With r2SCAN+D3(BJ), we obtain for α-AuO2F6 (at 2 GPa) a volume of 12.1 Å^3/atom. Measurements on AuO2F6 (P-1) at ambient pressure find a volume of 13.27 Å³/atom (diffraction).